DFT results

GGA-PBE run on orthorhombic BaSrPt2Sb6 (Amm2, orthorhombic) finished: volume = 28 Å³ per atom
r²SCAN run on CuAu-I-type Ga2SbAs finished: volume = 26 Å³ per atom
rev-vdW-DF2 run on β-gallium selenide finished: volume = 25 Å³ per atom [experiment: volume 24.13 Å³/atom (diffraction)]
GFN1-xTB (tight binding) run on orthorhombic ZrTi3N4 (Cmmm, orthorhombic) finished: volume = 9 Å³ per atom
r²SCAN run on CaF2-type AuIn2 finished: volume = 24 Å³ per atom [experiment: volume 22.91 Å³/atom (diffraction)]
PET-MAD-S 1.6 (machine-learned potential) run on monoclinic Cs2LiGaH4F2 (C2/m, monoclinic) finished: volume = 17 Å³ per atom
PET-OMat-S (machine-learned potential) run on monoclinic Cd3SeTe2 (Cm, monoclinic) finished: volume = 34 Å³ per atom
PBE+D3(BJ) run on monoclinic HfZrBr4Cl4 (P2, monoclinic) finished: volume = 30 Å³ per atom